With PBEsol, we obtain for ZrO2 (space group P42/nmc) (-0.5% uniaxial strain along [001]) an effective mass of electrons of 0.75 mₑ. Calculations on ZrOs2 (space group P63/mmc) with PBE yield a calculated band gap Eg of 0.00 eV. Experiment gives it a band gap of 0 eV (a metal, no gap). With r2SCAN+D3(BJ), we obtain for Ga4Te2SeS (space group P3m1) a harmonic mean of the directional hole effective masses of 0.209 mₑ. Calculations on Li2Be2CTe (space group P4mm) (under an applied pressure of 10 GPa) with PW91 yield a mean atomic volume of 11.5 Å3/atom. With r2SCAN, we obtain for W3HfSi5 (space group Cm) a formation energy per atom of -0.20 eV atom⁻¹. With PBE, we obtain for Ta2O5 (tantalum pentoxide) (space group Cmmm) (remark: without LO-TO splitting) a highest optical phonon frequency at Γ of 841 cm-1. With PBE, we obtain for Ta3Al5 (space group Pmmm) (biaxially strained by +2% in the (001) plane) a length of lattice vector a of 3.954 Å, a b of 4.159 Å, a c-axis length of 8.147 Å, a ρ_calc of 8.401 g/cm3, an average nearest-neighbour interatomic distance of 2.789 Å and a shortest center-to-vertex distance in the Al coordination polyhedron of 2.751 Å. Calculations on KAg2SbS4 (space group I-42m) with vdW-DF-C09 (remark: doubtful: it relaxed to a cell whose proportions differ from the given one's by over 8%) yield a mean atomic volume of 24.6 Å3/atom. When it is measured, the volume is 25.01 Å³/atom (diffraction). Calculations on Hf3Nb3CN5 (space group P2/m) with PBEsol yield a mean atomic volume of 11.1 Å3/atom. Calculations on rock-salt NaBr (space group Fm-3m) (+4.5% biaxial strain in the (001) plane) with PBEsol (remark: without LO-TO splitting) yield a highest optical phonon frequency at Γ of 161 cm-1. In the lab, NaBr (Fm-3m) shows a highest zone-centre phonon of 135 cm⁻¹ (film, far-infrared transmission). With LDA, we obtain for wurtzite magnesium telluride (under an applied pressure of 3 GPa) a mean atomic volume of 30.9 Å3/atom. Experimentally, MgTe (P63mc) at ambient pressure has a volume of 33.00 Å³/atom (diffraction). Calculations on WSnGe2O8 (space group P2/m) with SevenNet-0 (machine-learned potential) (remark: without LO-TO splitting) yield a highest optical phonon frequency at Γ of 758 cm-1. Calculations on wurtzite Si0.5Ge0.5 (space group P63mc) with LDA yield a shear modulus (VRH average) of 62.15 GPa, a VRH Young's modulus of 150.2 GPa, a relative energy E_rel (reference: Imm2 structure) of 22.37 meV/atom, a VRH Poisson's ratio of 0.209 and an empirically predicted hardness HV of 9.385 GPa. With MS2, we obtain for NaLaRu2O6 (space group P4/mmm) an electronic DOS in a window of about ±0.2 eV centered on the Fermi energy of 0.417 states/eV per atom, a degree of spin polarisation around EF of -9.16 % and a largest local spin magnetic moment μ_spin of 1.265 Bohr magnetons. With PET-OMat-S (machine-learned potential), we obtain for In3GaSb4 (space group P-43m) a mean atomic volume of 34.9 Å3/atom. Calculations on ordered In0.4Ga0.6N (space group C2) with PBE yield a mean distance d_avg of the 4 nearest atoms from the N site of 2.058 Å. With LDA, we obtain for GeTi3C3Sn (space group Pmmm) (remark: doubtful: it includes the strain energy of another functional's geometry) a formation energy per atom of 0.13 eV atom⁻¹. Calculations on SnSSe (space group P3m1) with PBE+D3(BJ) yield a length of lattice vector a of 3.746 Å, a c-axis length of 11.83 Å, a ρ_calc of 5.305 g/cm3 and an average nearest-neighbour interatomic distance of 2.653 Å. With r2SCAN, we obtain for NaTaS3 (space group R3m) (under an applied pressure of 2 GPa) (remark: doubtful) an average nearest-neighbour interatomic distance of 2.428 Å. Calculations on Ba2AlTaO6 (barium aluminum tantalate) (space group P4/mmm) (+2% equibiaxial strain in (001), other strain components zero) with PBEsol (remark: doubtful) yield a total (electronic + ionic) dielectric constant of 117.4. Calculations on a sheet of MgZnAsCl (+1% biaxial strain in its plane) with PBE (remark: doubtful) yield an electron affinity χ of 3.96 eV. Calculations on NaScZr2O6 (space group Amm2) with PBE yield a mean atomic volume of 14.3 Å3/atom. Calculations on ordered Mg0.25Zn0.75O (space group Pm) (under an applied pressure of 2 GPa) with PBE yield a length of lattice vector a of 5.239 Å, a b of 3.281 Å, a c-axis length of 5.656 Å, a ρ_calc of 4.857 g/cm3 and an average nearest-neighbour interatomic distance of 1.984 Å. With PET-OMat-S (machine-learned potential), we obtain for Zr3Si3N8 (space group R-3m) a mean atomic volume of 11.1 Å3/atom.